First-principles data

Within r2SCAN, In3Te2 [R-3m] is found to have a r2SCAN electron-phonon resistivity at 300 K in the lowest-resistivity direction of 27.07 micro-ohm cm, a maximum-to-minimum directional resistivity ratio from the r²SCAN functional of 1.80, an electrical resistivity due to phonon scattering at 77 K, calculated with Ziman's formula and the r2SCAN functional of 7.02 micro-ohm cm, a temperature coefficient of the phonon-limited resistivity at 300 K in r2SCAN of 0.341 % per K, a Drude momentum relaxation time at T = 300 K calculated with r²SCAN of 8.0 fs and an intraband plasma energy at the r2SCAN level of 4.38 eV. As measured, Ag3Ge5P6 (I-43m) has a band gap of 0.76 eV (single crystal, p-type). Within HSE06, Ag3Ge5P6 [I-43m] is found to have a theoretical VBM–CBM gap of 0.93 eV. Within r2SCAN+DMFT at 600 K with a fixed double counting, paramagnetic, from the conductivity under 0.5 eV, Fe4Ni15Ti [P4/mmm] is found to have a DMFT plasma frequency from the optical conductivity below 0.5 eV of 4.63 eV. Within r2SCAN, Ni3P3Ti2 [Pnma] is found to have a magnetic moment per atom of 0.00 μ_B/atom. NbSeTe [R3m] was studied in r2SCAN, where its intermediate principal plasma energy normalized to the largest equals 1, its flat-surface absorptance averaged over the solar spectrum equals 64 %, its visible light transmittance of a film 10 nm thick equals 40 %, its negative of the ratio of the real to the imaginary part of the permittivity at 633 nm equals 0.00, its reflectivity at 633 nm equals 36 % and its reflectance difference between polarizations at 633 nm equals 9 points. B4CrHf [Cmmm] was studied in r2SCAN, where its theoretical VBM–CBM gap equals 0.00 eV. Within r2SCAN, Au3Zr [Pmmn] is found to have a volume of 18.3 Å^3/atom. GaO4V [I-4] was studied in r2SCAN, where its ΔHf equals -2.29 eV atom⁻¹. Within Boltzmann equation in r2SCAN, with Ga's mass set to 27, spinel ZnGa2O4 [Fd-3m] (temperature: 300, grain: 20, mass of: Ga, mass: 27.0) is found to have an average lattice thermal conductivity at 300 K (BTE, r2SCAN) with the atomic mass of one element changed of 23.99 W/m·K, a largest principal value of the r2SCAN BTE lattice thermal conductivity tensor at 300 K with the mass of one element artificially altered of 23.99 W/m·K, a smallest principal component of the lattice thermal conductivity tensor at 300 K from the Boltzmann transport equation with r²SCAN and a modified mass for one element of 23.99 W/m·K, a ratio of κph along the most conductive direction to that along the least conductive at 300 K with one element assigned a different mass (Boltzmann transport, r²SCAN meta-GGA) of 1.00, an isotopically pure average lattice thermal conductivity at 300 K (r2SCAN, BTE, one element's mass changed) of 24.58 W/m·K and a r²SCAN BTE mode-averaged phonon linewidth normalized by frequency at 300 K with mass substitution on one element of 1.20 %. ordered Ta0.5Nb0.5O2 [I4_1/a] was studied in r2SCAN, where its shear modulus equals 96 GPa and its Young's modulus equals 255 GPa. The (100) facet of ordered Mg0.2Cd0.8Te [I-4m2] was studied in r2SCAN+rVV10, where its surface energy σ equals 0.39 J m⁻². Within r2SCAN+DMFT at 600 K with no U on the anions, AlN3Ti2V2 [P6_3/mmc] is found to have an optical spectral weight ratio SW_DMFT/SW_band (0.5 eV cutoff) of 80 %, a light transmittance τv (metal film, thickness 10 nm, DMFT) of 21 %, a share of incident solar energy absorbed by a flat surface in DMFT of 42.9 %, a DMFT-calculated linear absorption coefficient for 5000 nm light of 20.7 per μm, a reflectivity at 5000 nm (DMFT) of 80 % and a paramagnetic gap from the DMFT optics calculation of 0.0 eV. Measurements on AgCd2GaS4 (Pmn21) find a density of 4.7557 g/cm³ (orthorhombic, X-ray density). Within r2SCAN, AgCd2GaS4 [Pmn2_1] is found to have a ρ_calc of 4.69 g/cm^3, a signed distance to the hull of all other phases (positive above) of -1 meV atom⁻¹ and a cohesive energy (E_coh) of 3.18 eV atom⁻¹. Within HSE06, MnO9Sr3Ti2 [P-3m1] is found to have a phonon mean free path at which the normalized cumulative κL reaches 0.5 (BTE with HSE06, T = 300 K) of 4.8 nm and a fraction of the scattering of heat-carrying phonons arising from four-phonon (4ph) processes in an HSE06 Boltzmann transport calculation at 300 K of 13.9 %. ZnCN2 [I-42d] was studied in derived from AMSET without the carriers' screening of phonons (r2SCAN's bands fitted to HSE06's, with spin-orbit coupling), and from the phonons' Boltzmann equation (r2SCAN+rVV10), where its ZT_max (p-type, T = 600 K, κph scaled from 300 K) equals 0.143. Within the bands' velocities (r2SCAN, with PBEsol's spin-orbit correction), ScSn2 [I4_1/amd] is found to have a Drude plasma frequency from r2SCAN, SOC-corrected where applicable of 4.21 eV. Within Meep, on r2SCAN, B2GeMn5 [I4/mcm] is found to have a polarization extinction ratio (PER) of the wire grid at 248 nm of 31.1 dB and a WGP transmission T (λ = 248 nm) of 46 %. AlO3Sb [R3m] was studied in HSE06, where its ΔHf equals -2.08 eV atom⁻¹. In experiments on BaFeO3 (Pm-3m), the saturation moment per atom is 0.7 μB (cubic perovskite, powder, in a saturating field, magnetisation). Within r2SCAN, cubic BaFeO3 [Pm-3m] is found to have a largest site-resolved magnetic moment of 3.29 μB, a saturation magnetic polarisation Js of 0.76 T, an absolute value of the spin polarization at EF of 98 % and a magnetic energy difference ΔE = E_other − EFM (lowest-energy other order) of 14 meV per magnetic atom. GeI2Sc2 [R-3m] (temperature: 900, bands: hse06, carriers: holes, doping: 19) was studied in perturbation theory (r2SCAN), where its optical dielectric constant (AMSET input) equals 11.9. In experiments on CrO5Pb2 (C2/m), the volume is 16.09 Å³/atom (diffraction). Within r2SCAN, phoenicochroite (CrO5Pb2) is found to have a volume of 16.2 Å^3/atom. BaGa2O3S [Imm2] was studied in r2SCANh, where its static dielectric constant κ equals 11.6. Within r2SCANh, Sr3V2O8 [R-3m] (remark: without LO-TO splitting) is found to have a top zone-centre optical mode of 917 cm⁻¹. Within r2SCAN, the (11-20) facet of Mn3Ta [P3m1] is found to have a surface energy σ of 2.22 J m⁻².